DFT results

## θ-TaN (P-6m2), under uniaxial strain of +3% in the [0001] direction
DFT-r2SCAN results
average volume per atom: 11.0 Å³/atom
experiment: unstrained TaN (P-6m2): volume = 10.78 Å³/atom (diffraction)

## NbTaC2 (R-3m)
DFT (LDA) results
average volume per atom: 10.8 Å³/atom

## L12 Ag3Au
DFT-r2SCAN results
average volume per atom: 17.3 Å³/atom

## 4H-Au (P63/mmc)
EAM (force field) results
average volume per atom: 17.0 Å³/atom
experiment: Au (Fm-3m): volume = 16.96 Å³/atom (diffraction)

## half-Heusler HfNiSn (F-43m), external pressure of 4 GPa
PW91 results
average volume per atom: 18.5 Å³/atom
experiment: HfNiSn (F-43m) at ambient pressure: volume = 18.76 Å³/atom (diffraction)

## galena (PbS) (Fm-3m)
MS2 results
average volume per atom: 26.0 Å³/atom
experiment: volume = 26.15 Å³/atom (diffraction)

## KTiS2 (P-3m1)
DFT-r2SCAN results
average volume per atom: 20.7 Å³/atom

## C (Fd-3m), at 4 GPa
non-SCC DFTB (tight binding) results
average volume per atom: 5.6 Å³/atom
experiment: C (Fd-3m) at ambient pressure: volume = 5.67 Å³/atom (323 K, diffraction)

## Ba2N (R-3m), +2.4% (0001) biaxial strain
DFT-PBEsol results
average volume per atom: 34.6 Å³/atom
experiment: unstrained Ba2N (R-3m): volume = 35.03 Å³/atom (293 K, diffraction)

## half-Heusler MgNiBi (F-43m)
DFT-PBEsol results
average volume per atom: 19.7 Å³/atom

## TiTaMo2 (Fm-3m)
r2SCAN+SOC results
average volume per atom: 16.2 Å³/atom

## delta-WN
DFT-PBEsol results
average volume per atom: 10.1 Å³/atom
experiment: volume = 10.23 Å³/atom (diffraction)

## 2H-SnS2 (P-3m1), +1% (0001) biaxial strain
PBE+D3(BJ) results
average volume per atom: 22.8 Å³/atom

## TiSb2 (I4/mcm), +1.5% (001) biaxial strain
DFT-PBEsol results
average volume per atom: 21.3 Å³/atom
experiment: unstrained TiSb2 (I4/mcm): volume = 21.42 Å³/atom (293 K, diffraction)

## ZrO2 (P42/nmc)
rigid-ion Morse (force field) results
remark: doubtful
average volume per atom: 11.0 Å³/atom
experiment: volume = 11.16 Å³/atom (diffraction)

## B3 ZnO, under uniaxial strain of -1.5% in the [111] direction
Tersoff (force field) results
average volume per atom: 11.7 Å³/atom
experiment: unstrained ZnO (P63mc): volume = 11.90 Å³/atom (293 K, diffraction)